{"formula": "ZrTa2AlC2", "sg": "P6_3/mmc", "xc": "r²SCAN", "theoretical energy band gap [eV]": 0.00}
{"formula": "CuNbSe2", "sg": "Pnnm", "case": "compare: mixture", "xc": "LDA against the same mixture relaxed again", "energy above the competing phase assemblage in the local-density approximation [meV/atom]": 38}
{"formula": "CaSiN2", "sg": "I-42d", "xc": "PBEsol ΔSCF, scaled to measurement", "est. first 4f-to-5d transition energy of Ce(III) in absorption [eV]": 2.58}
{"formula": "Ta2ReAl3", "sg": "P6_3/mmc", "xc": "r²SCAN", "crystallographic density Dx [g/cm³]": 11.19, "energy above the convex hull of competing phases [meV/atom]": 57, "cohesive energy [eV per atom]": 6.06, "electronic DOS g(EF) [per eV per atom]": 0.32}
{"formula": "Ca2PtZn2As3", "sg": "P6_3/mmc", "case": "V_Ca× defect, calcium chemical potential at its upper limit", "xc": "r²SCAN", "formation energy [eV]": 4.29}
{"formula": "K8Zn11GeS16", "sg": "C2", "case": "Li on Zn's site", "xc": "derived from HSE06, and from the study of a defect (r2SCAN, against HSE06's band edges, with one trapped carrier's self-interaction removed)", "depth of the dopant acceptor level from the nearest band edge [eV]": 1.12}
{"formula": "zinc blende CdSe", "xc": "an optimally tuned hybrid with spin-orbit coupling", "theoretical energy band gap [eV]": 1.81, "measured": "band gap = 1.7 eV (sphalerite, 300 K, direct)"}
{"formula": "La5RhS4", "sg": "I4/m", "xc": "r²SCAN", "cell volume per atom [Å³ per atom]": 26.0}
{"formula": "CoPd", "sg": "Cmcm", "xc": "r²SCAN", "maximum on-site magnetic moment [μ_B]": 2.20, "μ0M [T]": 1.06, "magnitude of the spin polarisation of the Fermi-level density of states [%]": 60, "E(lowest non-FM order) − E(FM) [meV per magnetic atom]": 57, "measured": "CoPd (alloy, Fm-3m): saturation moment per atom = 1.165 μB (magnetic induction); CoPd (phase not stated): ordered moment = 1.97 μB (for Co, neutron diffraction)"}
{"formula": "LiCd3InS5", "sg": "Pm", "xc": "r2SCAN+rVV10", "net spin moment [Bohr magnetons per atom]": 0.00}
{"formula": "MnSn2V8WO28", "sg": "P-1", "xc": "r²SCAN", "crystallographic density Dx [g/cm³]": 3.43, "energy above the convex hull of competing phases [meV/atom]": 15, "cohesive energy [eV per atom]": 5.72}
{"formula": "BaAlGeN3", "sg": "Cc", "xc": "DD-RSH-CAM", "theoretical fundamental gap at the DD-RSH-CAM level [eV]": 4.66}